Calculated properties

compound & symmetry & system & functional & remark & result & measured \\
\hline
trigonal Bi$_{2}$Se & P$\bar{3}$m1 & +1% biaxial strain in the (0001) plane & DFT-LDA & - & average DOS within approximately ±0.4 eV of the Fermi level 0.555 states/eV per atom & - \\
Bi2SSeTe & - & two-dimensional structure & DFT (PBE) & - & orientationally averaged effective hole mass (harmonic average) 0.617 mₑ & - \\
hexagonal Li$_{2}$Ag & P6/mmm & on the lattice of Li2Pd & DFT (PBEsol) & - & average nearest-neighbour interatomic distance 2.502 Å; mean bond length between the Ag site and its 14 nearest neighbours 2.749 Å & - \\
hexagonal LuZn$_{3}$PAs$_{2}$ & P$\bar{6}$m2 & -0.5% uniaxial strain along [0001] & PET-OMAD-S (machine-learned potential) & - & strain energy per atom 0.289 meV atom⁻¹; σ$_{uniaxial}$ (tensile > 0) -0.781 GPa & - \\
orthorhombic FeTaO$_{4}$ & F222 & - & PBE+U & - & largest atomic spin magnetic moment 4.160 μ_B & FeTaO4 (P42/mnm): ordered moment = 2.96 μB (for Fe, 77 K) \\
orthorhombic Nb$_{2}$P$_{5}$ & Pnma & -1% biaxial strain in the (001) plane & DFT (PBE) & - & V/N 16 Å³/atom & - \\
tetragonal ScGe$_{2}$NbO$_{8}$ & I$\bar{4}$ & +2% uniaxial strain along [001] & DFT (PBE) & doubtful & electron band mass 1.77 mₑ & - \\
cubic BaSrTi$_{2}$O$_{6}$ & Fm$\bar{3}$m & +1.5% biaxial strain in the (111) plane, other dimensions held & rigid-ion Morse (force field) & - & strain energy per atom 6.972 meV atom⁻¹; mean in-plane stress (negative in compression) 5.764 GPa & - \\
rhombohedral HfGeSi$_{2}$O$_{8}$ & R3m & - & DFT (PBE) & - & E$_{form}$ -2.6 eV per atom & - \\
Na2LiSc3S6 & P2/m & at 20 GPa & RPBE & - & V/N 16 Å³/atom & - \\
tetragonal HfVO$_{4}$ & I$\bar{4}$m2 & -1% biaxial strain in the (001) plane & DFT (PBE) & - & a-axis lattice constant 3.836 Å; lattice parameter c 10.21 Å; calculated density 6.491 g/cm³; average nearest-neighbour interatomic distance 1.965 Å; shortest bond length from O to its first coordination sphere 1.952 Å; longest O–neighbour distance in the first coordination sphere 2.187 Å & - \\
trigonal ordered Si$_{0.5}$Ge$_{0.5}$ & P3m1 & +3% biaxial strain in the (0001) plane & MACE-MPA-0 (machine-learned potential) & - & strain energy per atom 20.19 meV atom⁻¹; mean in-plane stress (negative in compression) 4.651 GPa & - \\
rhombohedral ScBi$_{2}$AlO$_{6}$ & R3 & - & RPBE & doubtful: it includes the strain energy of another functional's geometry & E$_{form}$ -2.0 eV per atom & - \\
triclinic Na$_{2}$Mn$_{3}$Ge$_{5}$O$_{14}$ & P$\bar{1}$ & - & PBE+U & - & V/N 14 Å³/atom & - \\
orthorhombic Cs$_{2}$NiAsI & Ima2 & - & DFT-LDA & - & V/N 35 Å³/atom & - \\
tetragonal ordered AlP$_{0.75}$As$_{0.25}$ & P$\bar{4}$m2 & - & r2SCAN meta-GGA & - & softest optical mode frequency at q = 0 (negative if unstable) 103.4 1/cm & - \\
tetragonal GeSi$_{2}$ & I$\bar{4}$m2 & +1% uniaxial strain along [001] & DFT (PBEsol) & - & orientationally averaged effective hole mass (harmonic average) 0.167 mₑ; strain energy per atom 0.725 meV atom⁻¹; σ$_{uniaxial}$ (tensile > 0) 1.126 GPa & - \\
monoclinic Sn$_{2}$FeWO$_{6}$ & C2/m & - & PBE+U & - & V/N 13 Å³/atom & - \\
VWSe$_{4}$ & - & nanosheet & WC & doubtful & magnetic moment 0.0 μB per atom & - \\
tetragonal Sr$_{2}$HfPbO$_{6}$ & P4/mmm & - & r2SCAN meta-GGA & doubtful: it includes the strain energy of another functional's geometry & E$_{form}$ -2.8 eV per atom & - \\
TaNbTe8 & P422 & - & PET-MAD-S 1.6 (machine-learned potential) & - & E$_{form}$ -0.3 eV per atom & - \\
tetragonal CSi$_{5}$N$_{8}$ & I$\bar{4}$ & - & DFT-LDA & - & electron band mass 0.55 mₑ & - \\
monoclinic ScInBN$_{3}$ & C2/m & - & DFT-LDA & - & V/N 12 Å³/atom & - \\
H2CdSiO4 & Pm & - & MACE-MPA-0 (machine-learned potential) & - & B$_{0}$ 125 GPa & - \\
rhombohedral AuGaNI & R3m & - & r2SCAN+D3(BJ) & - & E$_{form}$ 0.2 eV per atom & - \\
trigonal CsTlI2 (cesium thallium iodide) & P-3m1, #164 & - & SCAN & - & computed minimum direct band gap 3.315 eV & - \\
trigonal CdSiMoO$_{6}$ & P312 & - & LDA+U & doubtful & orientationally averaged effective hole mass (harmonic average) 1.033 mₑ & - \\
orthorhombic SrCuO$_{2}$ & - & -1.5% biaxial strain in the (001) plane & DFT (PBE) & doubtful & mean in-plane stress (negative in compression) -2.921 GPa & - \\
PbSiC2 & R3m & -3% biaxial strain in the (0001) plane & PBE0@PBE & - & computed minimum direct band gap 1.868 eV & - \\
hexagonal ordered Ta$_{0.5}$Nb$_{0.5}$P & P$\bar{6}$ & - & RPBE & doubtful: it includes the strain energy of another functional's geometry & E$_{form}$ -0.4 eV per atom & - \\
tetragonal CdSnO$_{2}$ & I4mm & - & PBE+D3(BJ) & - & V/N 18 Å³/atom & - \\
wurtzite GaN & P63mc & -1% uniaxial strain along [11-20] & PET-OMat-S+D3(BJ) (machine-learned potential) & - & V/N 11 Å³/atom & unstrained GaN (P63mc): volume = 11.52 Å³/atom (diffraction) \\